Calculated properties

manganese platinum copper antimonide (Mn3PtCu2Sb3) (P3m1) was studied in DFT-r2SCAN, where its DOS within ~0.2 eV of E_F equals 0.271 states/eV per atom, its spin polarization P close to the Fermi level equals 14.32 % and its largest single-site spin moment (m_max) equals 4.158 Bohr magnetons.
gray antimony (Sb) (uniaxial [0001] strain of -2.4%) was studied in DFT-PBE, where its mean atomic volume equals 31.1 Å3/atom. When unstrained Sb (R-3m) is measured, the volume is 30.20 Å³/atom (diffraction).
zirconium selenide (ZrSe2) (P4_2/nmc) was studied in HSE06@PBE, where its calculated bandgap equals 1.16 eV. As measured, ZrSe2 (1T, P-3m1) has a band gap of 1.1 eV.
TiW3CN3 (P3m1) was studied in DFT-PBEsol, where its mean atomic volume equals 10.1 Å3/atom.
Within DFT-HSE06, Zn2AsBr (R3m) (+1.5% shear strain between [0001] and [1-100]) is found to have a calculated bandgap of 0.29 eV.
Within MACE-MPA-0 (machine-learned potential), Nb2GeAs (P63/mmc) (remark: doubtful: it relaxed to a cell whose proportions differ from the given one's by over 8%; without LO-TO splitting) is found to have a highest Γ-point phonon frequency of 240 cm⁻¹.
Within WC, scandium indium nitride (Sc3InN4) (R-3m) is found to have a CBM effective mass of 0.40 m0.
Within DFT-PBE, NiAgIn3 intermetallic (P3m1) (biaxially strained by -0.5% in the (10-10) plane) is found to have a mean atomic volume of 20.6 Å3/atom.
Within optB88-vdW, CsCl-type AlSc (biaxially strained by -1.5% in the (001) plane) is found to have a DOS within ~0.2 eV of E_F of 0.428 states/eV per atom, an average v_F of 4.292 10⁵ m/s, a strain energy of 1.125 meV/atom and a ⟨σ_∥⟩ (tension positive) of -0.608 GPa.
KY3S3TeSe (P-6) was studied in DFT-PBEsol, where its mean atomic volume equals 39.2 Å3/atom.
Within RPBE, bismuth antimonide (BiSb) (Fm-3m) (remark: doubtful) is found to have a DOS within ~0.2 eV of E_F of 0.229 states/eV per atom.
aluminum indium gallium sulfide (AlIn2GaS6) (R3) was studied in DFT-PBEsol, where its CBM effective mass equals 0.11 m0.
cobalt palladium silicide (Co2PdSi6) (P-3m1) was studied in DFT-PBEsol, where its E_form equals -0.48 eV/atom.
Within LAK, ZnBi2O6 (P42/mnm) (+3% biaxial strain in the (001) plane) is found to have a strain energy of 13.61 meV/atom and a ⟨σ_∥⟩ (tension positive) of 5.510 GPa.
A sheet of GeBi2Se2Te2 was studied in DFT-r2SCAN (remark: doubtful), where its electron affinity χ equals 5.56 eV.
Within r2SCAN+rVV10, LuCo4B (P6/mmm) (no spin) (remark: doubtful: it includes the strain energy of another functional's geometry) is found to have an energy relative to the ferromagnetically initialized state of 175.8 meV per Co atom.
wurtzite SiGe (P6_3mc) (biaxially strained by +1.6% in the (10-10) plane) was studied in GFN1-xTB (tight binding) (remark: without LO-TO splitting), where its highest Γ-point phonon frequency equals 326 cm⁻¹. In the lab, Si0.5Ge0.5 (diamond-type random alloy, Fd-3m) shows a highest zone-centre phonon of 490 cm⁻¹ (film, 300 K, Raman scattering).
Within PET-OMAD-S (machine-learned potential), barium lanthanum copper oxide (Ba2LaCu3O7) (Pmmm) (uniaxial [001] strain of +3%) is found to have a mean atomic volume of 13.8 Å3/atom.
Cu3Al (Pmmn) (+1% biaxial strain in the (010) plane, other dimensions held) was studied in DFT-PBE, where its calculated bandgap equals 0.00 eV.
MnPtPdNi intermetallic (Pmmm) ([001]–[100] shear strain: +3.6%) was studied in DFT-PBEsol, where its total magnetic moment per atom equals 1.13 Bohr magnetons per atom.
W2SSe3 (Pmn2_1) (biaxially strained by -0.75% in the (001) plane) was studied in PBE+D3(BJ), where its softest optical mode frequency at q = 0 (negative if unstable) equals 27.11 cm⁻¹, its average ε_∞ equals 12.72 and its n_∞ (orientational average) equals 3.567.
Rb2MnSe2 (Ibam) was studied in rVV10, where its total magnetic moment per atom equals 1.00 Bohr magnetons per atom.
vanadium hafnium tantalum carbide (VHfTaC3) (P3m1) (biaxially strained by +1% in the (0001) plane) was studied in DFT-PBE, where its mean atomic volume equals 11.1 Å3/atom.
indium gallium aluminum nitride (InGaAl2N4) (P-42m) (biaxially strained by +3% in the (100) plane) was studied in DFT (LDA), where its lattice parameter c equals 4.648 Å, its theoretical density equals 5.165 g/cm³, its mean distance to the closest neighbouring atom equals 1.946 Å, its shortest Ga nearest-neighbour distance equals 1.971 Å, its distance from gallium to the furthest atom in its first coordination sphere equals 1.971 Å and its out-of-plane strain normal to (100) equals -3.621 %.
lanthanum lead titanium oxide (La2PbTiO6) (R-3) (biaxially strained by +1.2% in the (0001) plane) was studied in MACE-MPA-0+D3(BJ) (machine-learned potential), where its mean atomic volume equals 15.1 Å3/atom.
Within DFT-PBE, Hf2GeSiO8 (I-4m2) is found to have an E_form of -2.89 eV/atom.
InBiO2S (I4mm) was studied in PBE+D4, where its calculated min. direct gap equals 0.898 eV.
OsSb2 (Pnnm) was studied in DFT-r2SCAN (remark: without LO-TO splitting), where its highest Γ-point phonon frequency equals 234 cm⁻¹.
Within DFT-PBE, indium lithium selenide (InLiSe) (P4/mmm) is found to have an E_form of -0.51 eV/atom.
Within DFT-PBEsol, indium oxide (In2O3) (C2/m) is found to have a lattice constant a of 12.11 Å, a lattice parameter b of 3.310 Å, a lattice parameter c of 6.856 Å, a theoretical density of 6.989 g/cm³, a mean distance to the closest neighbouring atom of 2.088 Å and a lattice parameter β (conventional cell) of 106.3 deg. When In2O3 (bcc, Ia-3) is measured, the density is 7.18 g/cm³.
beta-tin Ge was studied in MACE-MPA-0 (machine-learned potential), where its mean atomic volume equals 19.6 Å3/atom. Experiment gives Ge (Fd-3m) a volume of 22.63 Å³/atom (298 K, diffraction).
Within CHGNet 0.3.0 (machine-learned potential), tungsten molybdenum oxide (WMoO6) (Amm2) (biaxially strained by +1% in the (001) plane) is found to have a softest optical mode frequency at q = 0 (negative if unstable) of -40.26 cm⁻¹.